rhombohedral Sb2STe2 in R3m, rhombohedral, 2D sheet, 2 layers thick | PBE+D3(BJ) (remark: doubtful) | EA 3.87 eV
trigonal GaAl2P3 in P3m1, trigonal, (11-20)-oriented surface, 3.9 Å slab | GGA-PBEsol | EA 3.85 eV
monoclinic Bi2Sb2Se3Te3 in Cm, monoclinic, 2D sheet, 2 layers thick | HSE06@PBE (remark: doubtful) | EA 4.99 eV
hexagonal CaCuP in P63/mmc, hexagonal, (11-20)-oriented surface, 4.0 Å slab | GGA-PBE | EA 2.90 eV
rhombohedral InGa4P3As2 in R3m, rhombohedral, (11-20)-oriented surface, 7.9 Å slab | GGA-PBE | EA 3.91 eV
tetragonal ordered Cs0.5Li0.5Br in P4/nmm, tetragonal, (1 0 0)-oriented surface, 7.8 Å slab | GGA-PBE | EA 1.76 eV
zinc-blende AlAs in F-43m, (110) surface, 10.0 Å film | GGA-PBE | EA 4.36 eV [experimental value: AlAs (F-43m): electron affinity = 3.5 eV (approximate value)]
tetragonal zirconium orthogermanate in I41/a, tetragonal, (0 0 1)-oriented surface, 5.3 Å slab | PBE+rVV10L | EA 3.80 eV
rhombohedral Zr2Rh2BiSb in R3m, rhombohedral, (11-20)-oriented surface, 9.0 Å slab | GGA-PBE | EA 3.76 eV
trigonal Ga2NAs in P3m1, trigonal, (11-20)-oriented surface, 5.4 Å slab | GGA-PBEsol | EA 4.54 eV
rhombohedral LiGdSe2 in R-3m, rhombohedral, (11-20)-oriented surface, 8.1 Å slab | GGA-PBEsol | EA 3.82 eV
monoclinic ordered Hf0.75Ti0.25Se2 in C2/m, monoclinic, 2D sheet, 1 ML | PBE+D3(BJ) (remark: doubtful: the cell's symmetry or starting geometry may have kept it from a lower structure) | EA 5.25 eV
monoclinic LiAsSe2 in C2/m, monoclinic, (1 1 0)-oriented surface, 16.3 Å slab | HSE06+D3(BJ) | EA 4.85 eV
3C-carborundum, (1 1 0)-oriented surface, 6.2 Å thick hydrogen-passivated film | GGA-PBEsol | EA 2.80 eV
monoclinic BiSbSeTe2 in C2/m, monoclinic, 2D sheet, 2 layers thick | PBE+D3(BJ) | EA 4.47 eV
tetragonal LiCuBr2 in P-4m2, tetragonal, 2D sheet, 1 ML | PBE+D3(BJ)+SOC | EA 3.03 eV
CdTiCl6, sheet | HSE | EA 5.31 eV
monoclinic dialuminum triselenide in Cc, monoclinic, (0 1 0)-oriented surface, 6.7 Å slab | GGA-PBEsol | EA 3.90 eV
beta-Ga2O3 in C2/m, (100) surface, 11.9 Å film | DFT-LDA | EA 5.22 eV [experimental value: electron affinity = 4 eV (single crystal, (100) face, photoemission spectroscopy)]
orthorhombic LaSO in Cmce, orthorhombic, (1 1 0)-oriented surface, 10.7 Å slab | HSE06+D3(BJ) | EA 1.36 eV
tetragonal GeSc2Te4 in I-4m2, tetragonal, (1 0 0)-oriented surface, 5.8 Å slab | GGA-PBEsol | EA 4.30 eV
orthorhombic ditantalum pentoxide in Pmmn, orthorhombic, (0 1 0)-oriented surface, 13.1 Å slab | revPBE | EA 4.32 eV [experimental value: Ta2O5 (phase not stated): electron affinity = 3.3 eV]
trigonal In2AlAs3 in P3m1, trigonal, (11-20)-oriented surface, 4.3 Å slab | PBE+D3(BJ) | EA 3.46 eV
tetragonal ordered Sn0.5Ge0.5O2 in P-421m, tetragonal, (1 0 0)-oriented surface, 6.9 Å slab | GGA-PBEsol | EA 6.20 eV
hexagonal Na3Bi in P63/mmc, (0001) surface, 14.4 Å film | WC | EA 2.70 eV
hexagonal MgIn2TiN4 in P-6m2, hexagonal, (11-20)-oriented surface, 3.5 Å slab | GGA-PBEsol | EA 3.54 eV
tetragonal Ga2AlPAs2 in I-4m2, tetragonal, (1 0 0)-oriented surface, 7.9 Å slab | HSE06@PBE | EA 3.84 eV
trigonal platinum disulphide in P-3m1, trigonal, 2D sheet, 3 layers thick | PBE+D3(BJ) | EA 4.87 eV
Hf2SnS6, neutral Sn antisite on the S site (next to 2 Hf and 1 Sn) in a sheet, cell size N_atoms = 27 | LAK (remark: doubtful: the k-points may have missed a band edge, or a crossing of bands) | EA 5.31 eV
trigonal Hf2ZrSe6 in P-31m, trigonal, 2D sheet, 4 layers thick | optB88-vdW | EA 5.40 eV
rhombohedral ordered Sc0.5Al0.5N in R-3m, rhombohedral, (10-10)-oriented surface, 3.5 Å slab | GGA-PBE | EA 2.75 eV
tetragonal lanthanum silver oxysulfide in P4/nmm, tetragonal, (1 0 0)-oriented surface, 8.2 Å slab | PBE+D3(BJ) | EA 2.71 eV